Simulation summary

We ran r²SCAN on KLiO [I4/mmm] and found that its volume per atom is 20 Å³/atom.
We ran r²SCAN on LaPbO2Br [I4mm] (biaxially strained by +1% in the (001) plane) and found that its static k value is 19.
We ran PBEsol on Al4CO4 [Cmc2_1] (+1% strain applied along the [010] axis) and found that its volume per atom is 13 Å³/atom. Measurements on unstrained Al4CO4 (Cmc21) find a volume of 12.46 Å³/atom (diffraction).
We ran HSEsol on ZrRuRhGa [F-43m] (+2.25% shear strain between [110] and [001]) and found that its calculated energy gap is 0.0 eV.
When cubic KTaO3 (+2.4% strain applied along the [001] axis) is calculated with QSGW, the calculated energy gap is 4.5 eV. Experiment gives unstrained KTaO3 (perovskite, Pm-3m) a band gap of 3.6 eV.
When AgTaCl6 [R-3] is calculated with PBEsol, the average electron effective mass is 1.28 mₑ.
When HfTiMnAu [P4mm] is calculated with r²SCAN, the calculated density is 12.28 g/cm3, the average nearest-neighbour interatomic distance is 2.663 Å, the a-axis length is 3.090 Å, the length of lattice vector c is 6.776 Å and the average of the 14 shortest interatomic distances from the Au site is 3.027 Å.
When Sc2Sb [P4/nmm] is calculated with HSEsol, the D(E) averaged from about 0.4 eV below to about 0.4 eV above EF is 0.633 states/eV per atom.
We ran PBEsol on anti-CdI2-type Ti2O [P-3m1] (+1% strain applied along the [1-100] axis) and found that its frequency of the lowest Γ-point optical mode (negative values denote imaginary frequencies) is 158.2 cm^-1.
When Cd4Br3Cl5 [Pm] is calculated with r2SCAN+D4, the calculated energy gap is 3.6 eV.
When WNi4 [I4/m] (-1.2% uniaxial strain along [110]) is calculated with r²SCAN, the volume per atom is 11 Å³/atom. Measurements on unstrained WNi4 (I4/m) find a volume of 11.67 Å³/atom (diffraction).
We ran HISS on HfTa2W3C6 [P4/mmm] and found that its calculated energy gap is 0.0 eV.
When B5AlN4As2 [P3m1] is calculated with HSE06, the calculated energy gap is 0.0 eV.
When Hf2Pt2AlSb [I-42d] is calculated with PET-OMAD-S (machine-learned potential), the Voigt–Reuss–Hill shear modulus is 67.90 GPa, the E_VRH is 176.2 GPa, the elastic modulus C11 is 223.9 GPa, the elastic modulus C12 is 109.1 GPa, the elastic modulus C13 is 105.3 GPa and the elastic modulus C33 is 220.4 GPa.
When Al4NP3 [Amm2] is calculated with PET-OMat-S+D3(BJ) (machine-learned potential) (remark: without LO-TO splitting), the highest Γ-point phonon frequency is 556 cm^-1.
When Zr3NbO8 [P-43m] is calculated with MACE-MPA-0 (machine-learned potential), the Voigt–Reuss–Hill shear modulus is 48.32 GPa, the E_VRH is 134.6 GPa, the elastic modulus C11 is 365.4 GPa, the elastic modulus C12 is 131.3 GPa, the elastic modulus C44 is 24.12 GPa and the Voigt-Reuss-Hill Poisson ratio ν_VRH is 0.393.
When Mg2HgSTe2 [Imm2] is calculated with PBEsol, the average electron effective mass is 0.13 mₑ.
We ran PET-OMat-S (machine-learned potential) on Be5Se2Te3 [I-4m2] and found that its elastic modulus C44 is 52.69 GPa, its Voigt-Reuss-Hill Poisson ratio ν_VRH is 0.216, its longitudinal acoustic velocity (polycrystalline average) is 4.999 km/s, its S-wave velocity of the polycrystalline material is 3.008 km/s and its θD from the mean sound velocity is 361.7 K.
We ran BLYP on VTaCO [P-6m2] and found that its formation energy per atom is -1.0 eV atom⁻¹.
We ran PBEsol on GaAlN2 [R-3m] (+1.5% uniaxial strain along [0001]) and found that its volume per atom is 9 Å³/atom.
When KLuTe2 [R-3m] is calculated with PBEsol+U, the mh* (harmonic average over directions) is 0.284 mₑ.
We ran WC on Mn2InB2 [Cmmm] and found that its D(E) averaged from about 0.2 eV below to about 0.2 eV above EF is 0.710 states/eV per atom.
We ran r²SCAN on TaNb4W [C2/m] and found that its D(E) averaged from about 0.4 eV below to about 0.4 eV above EF is 1.155 states/eV per atom, its ω_max(Γ) of the simulation cell is 214.8 cm^-1 and its energy relative to the composition-weighted average of Ta5W and Nb5W in their C2/m forms is 7.971 meV atom⁻¹.
When In3AlN3Sb [P3m1] is calculated with HISS, the calculated energy gap is 0.0 eV.
When La3Zn2Si [Cmmm] (using the La3Zn2Ga cell parameters) is calculated with PBEsol, the average nearest-neighbour interatomic distance is 3.138 Å and the average of the 8 shortest interatomic distances from the Si site is 3.153 Å.
We ran r²SCAN on Ti3N4 [C2/m] and found that its average of the 6 shortest interatomic distances from the Ti site is 2.069 Å.
We ran LDA on half-Heusler TiIrAs [F-43m] (remark: without LO-TO splitting) and found that its highest Γ-point phonon frequency is 260 cm^-1.
When CdAl4Sb4S [R3m] is calculated with PBEsol, the mh* (harmonic average over directions) is 0.193 mₑ.
When La2PdSi3 [Pmm2] (biaxially strained by +3% in the (001) plane) is calculated with r²SCAN, the maximum first-shell bond length around palladium is 2.439 Å and the perpendicular strain ε⊥ along the (001) normal is -1.740 %.
We ran r2SCAN+D3(BJ)-ATM on InNbO4 [P2/c] and found that its volume per atom is 12 Å³/atom. In experiments on it, the volume is 11.96 Å³/atom (diffraction).
We ran r²SCAN on CoAl2 [P4/mmm] and found that its calculated density is 4.274 g/cm3, its average nearest-neighbour interatomic distance is 2.429 Å, its a-axis length is 4.085 Å, its length of lattice vector c is 2.628 Å and its average of the 5 shortest interatomic distances from the Al site is 2.469 Å.
We ran r²SCAN on YBi3O4Se2 [Amm2] (biaxially strained by -1% in the (001) plane) and found that its maximum first-shell bond length around selenium is 3.832 Å and its perpendicular strain ε⊥ along the (001) normal is 0.729 %.